Simulation summary

diamond cubic elemental silicon / PBEsol / VRH shear modulus G: 61.44 GPa / E_Hill: 151.3 GPa / E − E(Cmcm): -92.68 meV/atom / ν (Hill average): 0.231 / empirically predicted hardness H_V: 9.277 GPa [measured: shear modulus = 63.7 GPa (300 K), Young's modulus = 163 GPa, Poisson's ratio = 0.27 (diamond, single crystal, 300 K), Vickers hardness = 12 GPa]
Na3LiEu2Si8 (space group Ima2) / PBE+U / maximum atom-resolved spin moment: 6.740 μB
diarsenic triselenide, two-dimensional (2D) nanosheet / PBEsol / calculated band-gap energy: 1.4 eV
tin ditelluride (space group Fd-3m), (001) plane strained biaxially by -1.5% / r2SCAN / electronic DOS in a window of about ±0.4 eV centered on the Fermi energy: 0.544 states/eV per atom
Hg2AsBr (space group P3m1) / PBE / cell volume per atom: 34 A^3/atom
GaInCu2O4 (space group P2/m) / PBEsol (remark: doubtful) / hole effective mass (harmonic mean over directions): 1.105 m₀
CdSiN2 (space group P-6m2) / PBE+D3(BJ) / density ρ: 4.862 g cm⁻³ / mean nearest-neighbour (NN) spacing: 1.956 Å / unit cell dimension a: 3.388 Å / unit cell dimension c: 5.790 Å / average nearest-neighbor distance at the 3-coordinate Cd site: 1.956 Å
Ba2RuNbO6 (space group P4/mmm), +2.4% biaxial strain in the (110) plane / MACE-MPA-0 (machine-learned potential) / cell volume per atom: 14 A^3/atom